- monoclinic YIn₂Al₂N₅ in Cm, No. 8: PET-OMAD-S+D3(BJ) (machine-learned potential) G_VRH 51.66 GPa, modulus of elasticity (Hill average) 139.2 GPa, Poisson's ratio from the Hill-averaged bulk and shear moduli 0.347, isotropic aggregate VP 6.342 km s⁻¹, transverse wave speed cT in a polycrystalline solid 3.067 km s⁻¹, Debye characteristic temperature from elastic data 432.3 K
- tetragonal ordered RbCl₀.₅Br₀.₅ in P4/mmm, No. 123, +1.5% biaxial strain in the (001) plane: GW (G0W0 from PBE) calculated VBM–CBM gap 6.41 eV
- monoclinic ordered WS₁.₇₅Se₀.₂₅ in Pm, No. 6, -0.5% uniaxial strain along [010]: PBE0@PBE calculated Eg (direct) 2.556 eV
- W2MoO9 in Cmmm: PBEsol maximum first-shell bond length around molybdenum 1.901 Å
- AuZn2Ge2 in Ccc2: PBE volumetric mass density 8.427 g/cc, mean nearest-neighbour distance 2.643 Å, lattice parameter a 5.013 Å, lattice constant b 11.36 Å, lattice parameter c 6.548 Å, ⟨d⟩ from the Ge site to its 5 NNs 2.691 Å
- w-boron nitride in P6₃mc, No. 186, +3% biaxial strain in the (0001) plane, other dimensions held: r2SCAN (remark: without LO-TO splitting) highest Γ-point phonon frequency 1106 cm^-1 [lab value: unstrained BN (hexagonal layered (h-BN), P63/mmc): highest zone-centre phonon 1365 cm⁻¹ (powder, Raman spectroscopy)]
- fluorite-type platinum dialuminide, -1% biaxial strain in the (001) plane: PBE volume 17.4 A^3/atom [lab value: unstrained PtAl2 (Fm-3m): volume 17.20 Å³/atom (diffraction)]
- GaAlAsSb in R3m: PBE volume 27.0 A^3/atom
- cubic HfCu₅ in F4̄3m, No. 216, at 10 GPa: PBEsol calculated VBM–CBM gap 0.00 eV
- Ge7Sn in P3m1, +1% biaxial strain in the (0001) plane: PET-OMAD-S (machine-learned potential) volume 24.6 A^3/atom
- tetragonal KLi₂BN₂ in I4/mmm, No. 139: r2SCAN ΔEf -0.91 eV/atom
- orthorhombic Na₅LiS₆ in Amm2, No. 38, -2.25% biaxial strain in the (001) plane, other dimensions held: r2SCAN calculated VBM–CBM gap 0.97 eV
- monoclinic NbPtSe₂Te₂ in Pm, No. 6: PBE (remark: doubtful: it includes the strain energy of another functional's geometry) ΔEf -0.37 eV/atom
- rhombohedral MnRu₃ in R3̄m, No. 166: PBEsol (remark: not the ground state) volume 13.5 A^3/atom
- tetragonal Ru₂PtAgAl in I4mm, No. 107, +1.5% uniaxial strain along [110]: PBEsol electronic density of states near the Fermi level (within about 0.2 eV) 1.114 states/eV per atom, uniaxial stress (tension positive) 2.689 GPa
- trigonal titanium disulfide (TiS₂) in P3̄m1, No. 164, -1.2% uniaxial strain along [1-100]: AM05 electronic density of states near the Fermi level (within about 0.2 eV) 0.200 states/eV per atom, avg. Fermi velocity vF 3.600 10⁵ m/s
- MnFe6Pt2Pd in P4mm, -0.5% uniaxial strain along [001]: PBEsol electronic density of states near the Fermi level (within about 0.2 eV) 0.885 states/eV per atom, spin polarization near EF -12.15 %, largest atomic spin magnetic moment 2.895 μ_B, strain energy 0.136 meV atom⁻¹, uniaxial stress (tension positive) -0.629 GPa
- trigonal Sc₂GaN₃ in P3̄m1, No. 164: r2SCAN (remark: without LO-TO splitting) highest Γ-point phonon frequency 667 cm^-1
- L12 LuAl₃, +1% biaxial strain in the (001) plane: PET-OMAD-S (machine-learned potential) volume 18.3 A^3/atom
- cubic CsNaMnH₆ in F4̄3m, No. 216: HSE06 (remark: doubtful: the step to a band edge, which was taken from another method's bands, may not hold here) calculated VBM–CBM gap 4.37 eV
- rhombohedral BiAlO3 in R3c, -1% biaxial strain in the (0001) plane: r2SCAN volume 10.8 A^3/atom
- tetragonal Co₆ZnGeC₂ in P4/mmm, No. 123, +0.8% biaxial strain in the (001) plane: r2SCAN volume 10.2 A^3/atom
- BaSrAsCl in P4/mmm: PET-OMat-S (machine-learned potential) ΔEf -1.69 eV/atom
- rutile titanium dioxide in P4₂/mnm, No. 136: r2SCAN calculated Eg (direct) 2.191 eV [lab value: smallest direct gap 3.2 eV (rutile)]